Computed values

Compound	Symmetry	System	Functional	Remark	Result	lab value
Mg2HgSSe2	I-4m2	-	GGA-PBEsol	-	hole mass (harmonic mean over directions) 0.340 m_e; shear modulus (Hill average) 15.23 GPa; Young's modulus (Hill average) 41.61 GPa; elastic constant C11 79.54 GPa; elastic constant C12 35.10 GPa	-
AlBAs2	P-4m2	-	PBE+D3(BJ)	-	hole mass (harmonic mean over directions) 0.222 m_e	-
delafossite copper aluminum oxide	R-3m	-	GGA-PBEsol	doubtful	hole mass (harmonic mean over directions) 1.953 m_e	hole mass = 0.6 m_e (delafossite 3R, single crystal, in the basal plane, 300 K, ARPES)
wurtzite AlP	P63mc	-	rSCAN	-	hole mass (harmonic mean over directions) 0.458 m_e	-
InAlP2	P-4m2	on the lattice of GaAlP2	GLLB-SC	-	hole mass (harmonic mean over directions) 0.318 m_e	-
B2NP	I-42d	+1.5% equibiaxial strain in (110)	vdW-DF-C09	-	hole mass (harmonic mean over directions) 0.605 m_e	-
TiSiC2	P-4m2	-	GGA-PBEsol	-	hole mass (harmonic mean over directions) 1.192 m_e; shear modulus (Hill average) 57.15 GPa; Young's modulus (Hill average) 155.9 GPa; elastic constant C11 360.1 GPa; elastic constant C12 67.40 GPa	-
zinc selenide (ZnSe)	-	+0.75% equibiaxial strain in (001)	GGA-PBEsol	-	hole mass (harmonic mean over directions) 0.212 m_e; energy relative to the unstrained cell 0.542 meV/atom; mean in-plane stress, positive in tension 0.580 GPa	unstrained ZnSe (zincblende, F-43m): hole mass = 0.6 m_e
lithium arsenide (Li3As)	P63/mmc	at the lattice parameters of Li3P	GGA-PBE	-	hole mass (harmonic mean over directions) 0.525 m_e	-
MgCdSe2	P3m1	-	LDA+SOC	-	hole mass (harmonic mean over directions) 0.297 m_e	-
Ruddlesden-Popper strontium orthotitanate	I4/mmm	-3% equibiaxial strain in (001)	r²SCAN	-	hole mass (harmonic mean over directions) 1.394 m_e; energy relative to the unstrained cell 24.59 meV/atom; mean in-plane stress, positive in tension -10.02 GPa	-
InAl2PAs2	P3m1	-	SCAN	-	hole mass (harmonic mean over directions) 0.230 m_e	-
zinc germanium nitride (ZnGeN2)	R-3m	-	GGA-PBEsol	-	hole mass (harmonic mean over directions) 0.619 m_e; shear modulus (Hill average) 101.6 GPa; Young's modulus (Hill average) 263.6 GPa; elastic constant C11 446.1 GPa; elastic constant C12 127.7 GPa	-
antifluorite Li2S	Fm-3m	-	r²SCAN+D3(BJ)	-	hole mass (harmonic mean over directions) 0.736 m_e	-
CuAu-type InGaP2	-	-	LAK	-	hole mass (harmonic mean over directions) 0.228 m_e; energy of mixing from InP and GaP in the F-43m structure 30.72 meV/atom	-
Cu4Br3Cl	P-43m	-	GFN1-xTB (tight binding)	-	hole mass (harmonic mean over directions) 2.126 m_e; shear modulus (Hill average) 11.75 GPa; Young's modulus (Hill average) 32.81 GPa; highest zone-centre vibration of the computed cell 236.2 cm⁻¹; energy of mixing from CuBr and CuCl in the F-43m structure -2.856 meV/atom; Poisson's ratio (Hill average) 0.397	-
MgZnSe2	P3m1	-	GGA-PBEsol	-	hole mass (harmonic mean over directions) 0.343 m_e; shear modulus (Hill average) 19.14 GPa; Young's modulus (Hill average) 51.47 GPa; elastic constant C11 82.49 GPa; elastic constant C12 43.40 GPa	-
sodium hexafluoroantimonate (NaSbF6)	Fm-3m	under 3 GPa	r²SCAN	doubtful	hole mass (harmonic mean over directions) 4.029 m_e	-
Al4Sb3As	P-43m	-	DFT-LDA	-	hole mass (harmonic mean over directions) 0.189 m_e; shear modulus (Hill average) 34.36 GPa; Young's modulus (Hill average) 86.57 GPa; highest zone-centre vibration of the computed cell 359.7 cm⁻¹; energy of mixing from AlAs and AlSb in the F-43m structure 23.46 meV/atom; Poisson's ratio (Hill average) 0.260	-
rock-salt calcium telluride	Fm-3m	under 1.5 GPa	DFT-LDA	-	hole mass (harmonic mean over directions) 0.277 m_e	-
rock-salt sodium fluoride	Fm-3m	-	r²SCAN+D4	-	hole mass (harmonic mean over directions) 2.408 m_e	-
2H-tin disulfide	P-3m1	+1% equibiaxial strain in (0001)	DFT-LDA	-	hole mass (harmonic mean over directions) 0.505 m_e	-
zinc-blende silicon carbide	-	strained +3.6% in shear between [001] and [110]	PBE+D2	-	hole mass (harmonic mean over directions) 0.520 m_e; energy relative to the unstrained cell 10.31 meV/atom; shear stress 8.895 GPa	unstrained SiC (3C, F-43m): hole mass = 0.45 m_e
antifluorite sodium sulfide	-	-	GGA-PBEsol	doubtful	hole mass (harmonic mean over directions) 0.940 m_e	-